{"formula": "TaW7", "sg": "P4/mmm", "xc": "EAM (force field)", "volume [Å³ per atom]": 16.1}
{"formula": "SiSO", "sg": "#24", "xc": "PET-OMAD-S (machine-learned potential)", "volume [Å³ per atom]": 18.3}
{"formula": "AuCuAl₂O₄", "sg": "#187", "case": "at 4 gigapascals", "xc": "DFT-HSE06", "volume [Å³ per atom]": 10.3}
{"formula": "Ca3Cd2Cu2As4", "sg": "P-3m1", "xc": "DFT-HSE06", "volume [Å³ per atom]": 21.9}
{"formula": "RhPt", "sg": "#123", "xc": "DFT-PBEsol", "volume [Å³ per atom]": 14.3}
{"formula": "CaIrGaMg", "sg": "R3m", "xc": "PET-OMAD-S (machine-learned potential)", "volume [Å³ per atom]": 21.9}
{"formula": "α-MoB", "case": "-0.8% (100) biaxial strain", "measured": "unstrained MoB (I41/amd): volume 10.23 Å³/atom (diffraction)", "xc": "DFT-HSE06", "volume [Å³ per atom]": 10.0}
{"formula": "WCo₂Ni", "sg": "#123", "xc": "SOGGA", "volume [Å³ per atom]": 11.2}
{"formula": "MgCdSTe", "sg": "#160", "xc": "DFT-r2SCAN", "volume [Å³ per atom]": 28.8}
{"formula": "In₂Al₂AsBi₃", "sg": "#115", "xc": "PET-OMAD-S (machine-learned potential)", "volume [Å³ per atom]": 32.2}
{"formula": "Cu2SnSSe2", "sg": "Cmc21", "xc": "DFT-HSE06", "volume [Å³ per atom]": 22.5}
{"formula": "Cs₂V₂TeSSe₄", "sg": "#1", "xc": "HISS", "volume [Å³ per atom]": 32.4}
{"formula": "Na2ScInBr6", "sg": "R3", "xc": "PET-OMat-S (machine-learned potential)", "volume [Å³ per atom]": 33.1}
{"formula": "AuSeCl", "sg": "#2", "xc": "r²SCAN+rVV10", "volume [Å³ per atom]": 26.2}
{"formula": "CaPdCu₂", "sg": "#160", "xc": "r²SCAN+rVV10", "volume [Å³ per atom]": 18.3}
{"formula": "ScRuGa", "sg": "#63", "xc": "DFT-r2SCAN", "volume [Å³ per atom]": 16.7}
{"formula": "CoCuAl₂", "sg": "#225", "xc": "PET-OMat-S (machine-learned potential)", "volume [Å³ per atom]": 12.4}
{"formula": "Ru₂NiAl₃", "sg": "#164", "xc": "DFT-r2SCAN", "volume [Å³ per atom]": 12.7}
{"formula": "AlB2-type YB2", "sg": "P6/mmm", "measured": "volume 12.12 Å³/atom (diffraction)", "xc": "r²SCAN+D3(BJ)-ATM", "volume [Å³ per atom]": 12.0}
{"formula": "Ca4TeSeF4", "sg": "Cmmm", "case": "+1% biaxial strain in the (001) plane", "xc": "DFT-r2SCAN", "volume [Å³ per atom]": 18.8}
{"formula": "wurtzite BeTe", "sg": "P63mc", "xc": "GFN1-xTB (tight binding)", "volume [Å³ per atom]": 21.4}
{"formula": "LiS₈", "sg": "#2", "case": "at 6 gigapascals", "xc": "optB88-vdW", "volume [Å³ per atom]": 18.1}
{"formula": "Cd₃Te₂Cl₂", "sg": "#199", "xc": "PET-MAD-S 1.6 (machine-learned potential)", "volume [Å³ per atom]": 29.8}
{"formula": "TiAuIn2", "sg": "P4/mmm", "xc": "DFT-PBEsol", "volume [Å³ per atom]": 18.7}